Computed values

DFT (r2SCAN) run on SrIrIn₂ (Cmcm) finished: lattice constant a = 4.388 Å, b lattice parameter = 11.08 Å, lattice constant c = 7.987 Å, D_calc = 8.714 g/cm3, mean NN distance = 2.857 Å, average nearest-neighbor distance around Ir (CN = 9) = 2.931 Å [observed: a = 4.348, b = 11.026, c = 7.986 Å (powder, X-ray diffraction, on the paper's own axes)]
DFT (r2SCAN) run on ordered LaHg₀.₇₅Zn₀.₂₅ (P4/mmm), at 8 GPa finished: lattice constant a = 3.711 Å, lattice constant c = 14.84 Å, D_calc = 9.934 g/cm3, mean NN distance = 3.191 Å
r2SCAN+D3(BJ) run on LuScS2BrCl (Pmm2) finished: lattice constant a = 3.798 Å, b lattice parameter = 5.175 Å, lattice constant c = 7.738 Å, D_calc = 4.361 g/cm3, mean NN distance = 2.596 Å
hybrid DFT (HSE06) run on BaAg₂SnS₄ (I222) finished: lattice constant a = 6.857 Å, b lattice parameter = 7.269 Å, lattice constant c = 8.229 Å, D_calc = 4.859 g/cm3, mean NN distance = 2.534 Å, smallest first-neighbour distance of tin = 2.397 Å [observed: a = 6.854, b = 7.127, c = 8.117 Å (diffraction, on the paper's own axes), density = 4.99 g/cm³ (orthorhombic, single crystal, X-ray density)]
hybrid DFT (HSE06) run on rock-salt BaO (Fm-3m) finished: lattice constant a = 5.529 Å, D_calc = 6.026 g/cm3, mean NN distance = 2.764 Å, smallest first-neighbour distance of barium = 2.764 Å, longest Ba–X distance (X = first-shell neighbor) = 2.764 Å [observed: a = 5.53 Å (rock salt), density = 6.09 g/cm³ (halite, calculated from molar volume)]
DFT (r2SCAN) run on LiTiRhSi (F4̄3m) finished: lattice constant a = 5.940 Å, D_calc = 5.887 g/cm3, mean NN distance = 2.572 Å
DFT (r2SCAN) run on WFe₄ (I4/mmm) finished: lattice constant a = 2.917 Å, lattice constant c = 14.53 Å, D_calc = 10.94 g/cm3, mean NN distance = 2.500 Å
DFT (r2SCAN) run on ordered Rb₀.₆Li₀.₄I (Immm) finished: lattice constant a = 4.558 Å, b lattice parameter = 6.248 Å, lattice constant c = 27.28 Å, D_calc = 3.868 g/cm3, mean NN distance = 3.199 Å
DFT (r2SCAN) run on HfSe₂ (Pbca) finished: lattice constant a = 6.465 Å, b lattice parameter = 12.57 Å, lattice constant c = 6.708 Å, D_calc = 8.197 g/cm3, mean NN distance = 2.654 Å [observed: HfSe2 (P-3m1): density = 7.46 g/cm³]
DFT-PBEsol run on AlB₂ (P6/mmm) finished: lattice constant a = 2.999 Å, lattice constant c = 3.259 Å, D_calc = 3.179 g/cm3, mean NN distance = 1.947 Å [observed: a = 3.005 Å (hexagonal), density = 3.17 g/cm³ (theoretical density)]
DFT (r2SCAN) run on Ta₂Nb₂CN₃ (Pmm2) finished: lattice constant a = 2.871 Å, b lattice parameter = 2.974 Å, lattice constant c = 10.28 Å, D_calc = 11.39 g/cm3, mean NN distance = 2.231 Å
r2SCAN+D3(BJ) run on VClBr3 (Pmn21), at 1 GPa finished: lattice constant a = 7.567 Å, b lattice parameter = 6.346 Å, lattice constant c = 6.179 Å, D_calc = 3.650 g/cm3, mean NN distance = 2.219 Å, smallest first-neighbour distance of vanadium = 2.136 Å
DFT (r2SCAN) run on Ga₂Al₂BP₅ (R3m) finished: lattice constant a = 3.743 Å, lattice constant c = 46.25 Å, D_calc = 3.187 g/cm3, mean NN distance = 2.246 Å
DFT (r2SCAN) run on Ag₂SnSe₃ (Imm2) finished: lattice constant a = 4.247 Å, b lattice parameter = 12.73 Å, lattice constant c = 6.184 Å, D_calc = 5.676 g/cm3, mean NN distance = 2.577 Å [observed: Ag2SnSe3 (cubic): density = 7.02 g/cm³ (synthesized at 6.5 GPa and 1000 C)]
DFT-PBEsol run on CdPb3Sn2Te6 (Pm), at 3 GPa finished: lattice constant a = 6.232 Å, b lattice parameter = 4.375 Å, lattice constant c = 13.11 Å, D_calc = 8.069 g/cm3, mean NN distance = 3.057 Å, mean distance between the tellurium site and the 6 closest atoms = 3.101 Å
DFT (r2SCAN) run on Sc₃GeSe₂ (Immm) finished: lattice constant a = 3.876 Å, b lattice parameter = 5.465 Å, lattice constant c = 11.70 Å, D_calc = 4.897 g/cm3, mean NN distance = 2.704 Å, smallest first-neighbour distance of selenium = 2.736 Å
DFT (r2SCAN) run on Cs₂TlVSe₄ (I4̄2m), at 0.5 GPa finished: lattice constant a = 8.515 Å, lattice constant c = 7.726 Å, D_calc = 4.962 g/cm3, mean NN distance = 2.694 Å, smallest first-neighbour distance of thallium = 3.065 Å, longest Tl–X distance (X = first-shell neighbor) = 3.065 Å
hybrid DFT (HSE06) run on RbBrF₂ (P6₃/mmc), +2% biaxial strain in the (0001) plane finished: lattice constant a = 4.684 Å, lattice constant c = 12.01 Å, D_calc = 2.961 g/cm3, mean NN distance = 2.194 Å, smallest first-neighbour distance of bromine = 1.958 Å, longest Br–X distance (X = first-shell neighbor) = 1.958 Å
DFT (r2SCAN) run on LiScPtSi (F-43m) finished: lattice constant a = 6.180 Å, D_calc = 7.742 g/cm3, mean NN distance = 2.676 Å, smallest first-neighbour distance of silicon = 2.676 Å, longest Si–X distance (X = first-shell neighbor) = 2.676 Å
DFT-PBEsol run on Ti₄CoPd (P4/mmm) finished: lattice constant a = 2.992 Å, lattice constant c = 9.828 Å, D_calc = 6.735 g/cm3, mean NN distance = 2.640 Å
hybrid DFT (HSE06) run on Ge5Si3 (Cm), +2% biaxial strain in the (010) plane finished: lattice constant a = 13.36 Å, b lattice parameter = 3.919 Å, lattice constant c = 6.975 Å, D_calc = 4.133 g/cm3, mean NN distance = 2.429 Å, smallest first-neighbour distance of silicon = 2.419 Å
hybrid DFT (HSE06) run on MgTlO₆I (P312) finished: lattice constant a = 5.166 Å, lattice constant c = 4.683 Å, D_calc = 6.928 g/cm3, mean NN distance = 1.936 Å, smallest first-neighbour distance of oxygen = 1.872 Å, longest O–X distance (X = first-shell neighbor) = 2.043 Å
DFT (r2SCAN) run on ordered Mg₀.₁₂₅Zn₀.₈₇₅O (P3m1) finished: lattice constant a = 6.478 Å, lattice constant c = 5.200 Å, D_calc = 5.361 g/cm3, mean NN distance = 1.968 Å, smallest first-neighbour distance of oxygen = 1.961 Å, longest O–X distance (X = first-shell neighbor) = 1.984 Å
r2SCAN+rVV10 run on PtPdSe₄ (P2₁/c), +4.5% biaxial strain in the (001) plane finished: lattice constant a = 5.993 Å, b lattice parameter = 6.140 Å, lattice constant c = 7.268 Å, D_calc = 7.670 g/cm3, mean NN distance = 2.446 Å, smallest first-neighbour distance of palladium = 2.508 Å